First-principles data

| crystal | space group | system | theory | remark | result | measured |
|---|---|---|---|---|---|---|
| PdPtSi | P-62m | - | PBE | - | volume per atom 14.7 Å^3/atom | - |
| vanadium tungsten oxide (V₂WO₆) | P3̄1m | - | r²SCAN | - | maximum local moment m_max 1.39 Bohr magnetons; μ_0M 0.51 T; magnitude of the spin polarization at the Fermi level 100 %; FM stabilisation energy against the most favourable competing order 6 meV per magnetic atom | V2WO6 (P42/mnm): ordered moment 0.9 μB (for V, neutron powder diffraction) |
| spinel CdIn₂S₄ | - | gap: G0W0, wavelength: 480, thickness: 500 | r2SCAN+rVV10 | - | calculated E_P at the smallest direct gap 0.00 eV | - |
| beryllium titanium tantalum nitride (Be₃Ti₅Ta₂N₉) | R3m | - | r²SCAN | - | theoretical density 7.29 g/cm^3; decomposition energy ΔE_d (compound minus competing phases) 40 meV atom⁻¹; cohesive energy 6.53 eV/atom; density of states at the Fermi energy 0.30 per eV per atom | - |
| uranium oxide (UO₃) | P2/m | - | r²SCAN | - | modulus of elasticity in shear 43 GPa; elastic modulus 107 GPa | - |
| ScNi2B2C | I4/mmm | - | r²SCAN | - | magnetic moment per atom 0.00 Bohr magnetons per atom | - |
| copper sulfide (CuS) | Pa3̄ | - | PBE | - | magnetic moment per atom 0.00 Bohr magnetons per atom | - |
| LiCuVF7 | C2 | - | r2SCAN+U | the magnetic order is undecided | maximum local moment m_max 0.79 Bohr magnetons; FM stabilisation energy against the most favourable competing order -9 meV per magnetic atom | - |
| potassium palladium bromide (KPd₂Br₅) | Fdd2 | - | a learned potential, harmonic, on a structure that the potential relaxed and DFT didn't | - | MLIP-predicted lowest ω_opt(Γ) (< 0 if imaginary) 27 cm^-1; highest Γ-point phonon frequency without LO-TO splitting (machine-learning potential) 272 cm^-1; minimum phonon frequency over cell-doubling q-points with a machine-learned interatomic potential (negative values denote imaginary frequencies) 17 cm^-1; most negative phonon frequency (MLIP, 0 if no imaginary modes) 0 cm^-1; MLIP maximum phonon frequency 276 cm^-1; average phonon frequency from a machine-learning interatomic potential 128 cm^-1 | - |
| lithium magnesium fluoride (LiMgF₃) | C2/m | - | PBE0 | - | magnetic moment per atom 0.00 Bohr magnetons per atom | - |
| RbNbO3 | P-1 | - | r²SCAN | - | E_f -2.73 eV/atom | - |
| barium iridium germanide (Ba₄Ir₃Ge₅) | R3 | - | PBE | - | E_f -0.59 eV/atom | - |
| La2O2Se | P-3m1 | - | r²SCAN | - | O p-orbital contribution to the top of the valence band 8 % | - |
| sodium copper vanadium oxide (NaCu₂VO₄) | I4̄2m | no spin | r²SCAN | - | theoretical density 4.56 g/cm^3; cohesive energy 4.80 eV/atom | - |
| Tm(OH)3 | Pna21 | - | optB86b-vdW | 4f levels left out | calculated band gap E_g 4.81 eV | - |
| intermetallic CoNi₁₄In₇ | C2/m | - | PBEsol | - | magnetic moment per atom 0.00 Bohr magnetons per atom | - |